Formula & Space group & System & Theory & Cell volume per atom [Å^3/atom] & experiment \\
\hline
SiGe & Pmm2 & +2.4% biaxial strain in the (001) plane & PET-OMat-S (machine-learned potential) & 22.6 & - \\
Mo2N & R-3m & - & GGA-PBEsol & 11.7 & Mo2N (I41/amd): volume = 11.76 Å³/atom (diffraction) \\
tetragonal Ba$_{4}$PbTi$_{5}$O$_{15}$ (barium lead titanium oxide) & P4/mmm, tetragonal & - & MACE-MPA-0 (machine-learned potential) & 13.0 & - \\
trigonal MgZnO$_{2}$ (magnesium zinc oxide) & P3m1, trigonal & +1% biaxial strain parallel to (0001) & rigid-ion Morse (force field) & 11.9 & - \\
tetragonal TiO$_{2}$ (titania) & P4$_{2}$/nmc, tetragonal & - & SevenNet-0 (machine-learned potential) & 10.1 & TiO2 (P42/mnm): volume = 10.39 Å³/atom (diffraction) \\
AlSb & F-43m & +4.5% biaxial strain in the (111) plane & r²SCAN & 31.4 & unstrained AlSb (F-43m): volume = 28.86 Å³/atom (diffraction) \\
LuHgSn & F-43m & - & GGA-PBEsol & 26.0 & - \\
orthorhombic K$_{2}$AgVSe$_{4}$ (potassium silver vanadium selenide) & Fddd, orthorhombic & - & GGA-PBEsol & 27.5 & volume = 28.67 Å³/atom (diffraction) \\
monoclinic MoSe$_{4}$SnTe$_{4}$W$_{2}$ & Cm, monoclinic & +1% biaxial strain parallel to (100) & rev-vdW-DF2 & 25.0 & - \\
beta-sodium bisulphate & - & - & MACE-MPA-0 (machine-learned potential) & 12.6 & - \\
ScGa2AlO6 & R3 & R3 order with 50% unlike pairs & SevenNet-l3i5 (machine-learned potential) & 10.1 & - \\
orthorhombic Ge$_{3}$O$_{8}$Sn & Pmmm, orthorhombic & -1.5% biaxial strain parallel to (001) & rigid-ion Morse (force field) & 9.8 & - \\
beta-gallium(III) nitride & - & - & vdW-DF-cx & 11.7 & GaN (P63mc): volume = 11.52 Å³/atom (diffraction) \\
monoclinic WMoSi$_{4}$ (tungsten molybdenum silicide) & C2/m, monoclinic & -1% biaxial strain parallel to (001) & GGA-PBEsol & 13.1 & - \\
orthorhombic AlB$_{3}$N$_{3}$P & Pmm2, orthorhombic & - & GFN1-xTB (tight binding) & 11.7 & - \\
orthorhombic Zr$_{3}$TiO$_{8}$ (zirconium titanium oxide) & C222, orthorhombic & - & MACE-MPA-0 (machine-learned potential) & 14.2 & - \\
MgZr2TiBi2 & Immm & +2% biaxial strain in the (001) plane & GGA-PBE & 23.7 & - \\
cubic Y$_{4}$MgZnS$_{8}$ (yttrium magnesium zinc sulfide) & F$\bar{4}$3m, cubic & - & MACE-MPA-0 (machine-learned potential) & 24.5 & - \\
rhombohedral Ag$_{3}$AsSe$_{3}$ & R3c, rhombohedral & +1.5% biaxial strain parallel to (0001) & PET-OMAD-S (machine-learned potential) & 22.4 & unstrained Ag3AsSe3 (R3c): volume = 23.06 Å³/atom (diffraction) \\
rhombohedral Cd$_{2}$SSe & R$\bar{3}$m, rhombohedral & - & GGA-PBEsol & 21.0 & - \\
orthorhombic TiTaO$_{4}$ (titanium tantalum oxide) & Cmmm, orthorhombic & 7.5 GPa & GGA-PBEsol & 10.8 & - \\
WO3 & P4/nmm & -3% biaxial strain in the (110) plane & GGA-PBEsol & 13.2 & unstrained WO3 (P4/nmm): volume = 13.83 Å³/atom (diffraction) \\
PbSiGe2 & P3m1 & -1.5% uniaxial strain along [11-20] & GGA-PBEsol & 25.8 & - \\
cubic bismuth pyrostannate & - & - & LAK & 13.9 & - \\